Simulation summary

DFT (LDA) gives SiSn (R-3m) (+2% biaxial strain in the (11-20) plane) an average volume per atom of 27 A^3/atom.
DFT-PBE gives sodium cobalt oxide (NaCoO2) (C2/m) an average volume per atom of 11 A^3/atom.
DFT-PBE predicts that MgScAlO4 (R3m) (-1.6% uniaxial strain along [11-20]) has an average volume per atom of 11 A^3/atom.
DFT-PBEsol gives ZnMgO2 (C2/m) (+3% uniaxial strain along [010]) an average volume per atom of 10 A^3/atom.
DFT-r2SCAN predicts that Zr2CN (P4/mmm) has an average volume per atom of 13 A^3/atom.
DFT-PBEsol gives HfMo2TiO8 (P2/m) (+0.5% uniaxial strain along [001]) an average volume per atom of 11 A^3/atom.
revPBE gives WHf2N3 (Immm) (at 12 GPa) an average volume per atom of 11 A^3/atom.
PET-OMat-S+D3(BJ) (machine-learned potential) predicts that Se5S (P1) has an average volume per atom of 25 A^3/atom.
DFT-PBEsol predicts that Cu3Te2 (P4mm) (+4.5% biaxial strain in the (001) plane) has an average volume per atom of 20 A^3/atom.
PBEsol+U gives TaZnYSrO6 (F-43m) an average volume per atom of 12 A^3/atom.
DFT-PBEsol gives NiLi (Pm-3m) (remark: doubtful) an average volume per atom of 11 A^3/atom.
DFT-PBE predicts that TaFeS4 (Cmmm) (-0.5% biaxial strain in the (001) plane) has an average volume per atom of 18 A^3/atom.
MACE-MPA-0 (machine-learned potential) predicts that Ti2CrMoAl12 (P4/mmm) (+0.75% uniaxial strain along [100]) has an average volume per atom of 15 A^3/atom.
SevenNet-l3i5 (machine-learned potential) predicts that In2AuSn (P3m1) has an average volume per atom of 26 A^3/atom.
MACE-MPA-0 (machine-learned potential) gives InGaAlN3 (P3m1) (-0.75% biaxial strain in the (0001) plane) an average volume per atom of 12 A^3/atom.
DFT-PBEsol gives Pb2SnSeTe2 (Imm2) (+1.6% biaxial strain in the (010) plane) an average volume per atom of 32 A^3/atom.
PET-OMat-S (machine-learned potential) predicts that ZnHgSe2 (P63mc) has an average volume per atom of 27 A^3/atom.
SevenNet-0 (machine-learned potential) predicts that Cr4C3N (Pm-3m) (remark: not the ground state) has an average volume per atom of 9 A^3/atom.
PET-OMAD-S (machine-learned potential) predicts that NbZr2Hf2N5 (I4/mmm) (at 2.5 GPa) has an average volume per atom of 11 A^3/atom.
SevenNet-l3i5 (machine-learned potential) predicts that PtCoFe (P3m1) has an average volume per atom of 13 A^3/atom.
DFT-r2SCAN predicts that Zn3SeTe2 (P3m1) has an average volume per atom of 27 A^3/atom.
DFT-PBE predicts that PtAgAu2 (P2/m) has an average volume per atom of 17 A^3/atom.
DFT-PBEsol predicts that MoKS2 (P-1) (+2% uniaxial strain along [100]) has an average volume per atom of 19 A^3/atom.
DFT (LDA) predicts that SnGe5Se2Te4 (Cm) (+2% uniaxial strain along [001]) has an average volume per atom of 26 A^3/atom.
PET-OMat-S (machine-learned potential) gives WHf2C3 (I4/mmm) an average volume per atom of 12 A^3/atom.
DFT-PBEsol predicts that InCa3 (Fm-3m) has an average volume per atom of 31 A^3/atom.
DFT-PBE gives monoclinic gallium(III) selenide (-1.5% biaxial strain in the (100) plane) an average volume per atom of 26 A^3/atom. When unstrained Ga2Se3 (Cc) is measured, the volume is 24.56 Å³/atom (diffraction).
DFT-PBEsol gives cubic hafnium oxide (Fm-3m) an average volume per atom of 11 A^3/atom. In experiments on it, the volume is 11.15 Å³/atom (diffraction).
DFT-PBE predicts that silicon (Si) (Pm-3m) has an average volume per atom of 16 A^3/atom. Experimentally, Si (Fd-3m) has a volume of 20.02 Å³/atom (diffraction).
DFT-PBEsol gives KAlTe2 (I4/mcm) (-1% biaxial strain in the (001) plane) an average volume per atom of 31 A^3/atom.
DFT-PBE gives NaCl-type tin selenide (+1.2% biaxial strain in the (110) plane) an average volume per atom of 28 A^3/atom. Measurements on unstrained SnSe (Fm-3m) find a volume of 27.27 Å³/atom (diffraction).
PET-OMat-S (machine-learned potential) predicts that Zn2SeTe (Pm) (Pm order with 56% unlike pairs) has an average volume per atom of 26 A^3/atom.